| compound | symmetry | case | lab value | functional | remark | result |
|---|---|---|---|---|---|---|
| TaSnSe₄ | P-3m1, trigonal | lattice fixed to that of VSnSe₄ | - | LDA | - | density of states within about 0.2 eV of the Fermi level 0.334 states/eV per atom |
| WMoS3Te | P3m1 | +1.5% biaxial strain in the (0001) plane | - | PBE+D3(BJ) | - | strain normal to the (0001) plane -0.658 % |
| Li₂FeHfF₈ | I-4, tetragonal | - | - | PBE+U | - | lattice constant a 5.067 Å; lattice constant c 10.26 Å |
| aluminum orthoniobate | Cmmm, orthorhombic | - | - | PBE | - | volume 10.6 Å³ per atom |
| Mg₂GeSiN₄ | Pc, monoclinic | [100]–[010] shear strain: +1.5% | - | r2SCAN | - | hole mass (harmonic mean over directions) 1.671 m_e; energy relative to the unstrained cell 0.683 meV/atom; shear stress 1.281 GPa |
| Zr₃Nb₂O₁₀ | C2/m, monoclinic | - | - | PBEsol | - | lattice constant a 11.78 Å; lattice constant b 3.558 Å; lattice constant c 8.682 Å; density 6.506 g/cm³; mean distance to the nearest neighbour 2.152 Å; β of the conventional cell 119.7 ° |
| LaMnFeGe₂ | I-4m2, tetragonal | - | - | PBE | - | magnetic moment 0.50 μB per atom |
| GeBi₂Sb₂Te₇ | P-3m1, trigonal | - | - | rev-vdW-DF2 | doubtful: the gap is so narrow that the bands may be inverted | electron effective mass 0.10 electron masses |
| LiFeS₂ | C2/m, monoclinic | - | - | PBE | - | largest spin moment on one atom 0.890 μB |
| TaGe | F-43m, cubic | - | - | MACE-MPA-0 (machine-learned potential) | - | elastic constant C11 81.38 GPa; elastic constant C12 73.50 GPa; elastic constant C44 -26.11 GPa |
| Ge₂SiN₄ | Cc, monoclinic | uniaxially strained by -2% along [010] | - | r2SCAN | - | static dielectric constant 10.2 |
| Hf₃TiS₈ | I-42m, tetragonal | - | - | PBEsol | - | hole mass (harmonic mean over directions) 0.476 m_e |
| rock-salt NaF | Fm-3m | - | volume = 12.49 Å³/atom (341 K, diffraction) | RPBE | - | volume 14.1 Å³ per atom |
| Mg₃SeTe₂ | P3m1, trigonal | - | - | PBEsol | - | volume 30.8 Å³ per atom |
| CsNa₂CuTe₂ | P4mm, tetragonal | - | - | LDA | - | theoretical band gap 0.37 eV |
| ZrTi₂VC₄ | Pmmm, orthorhombic | -3.6% (001) biaxial strain, out-of-plane dimension fixed | - | vdW-DF-cx | - | theoretical band gap 0.00 eV |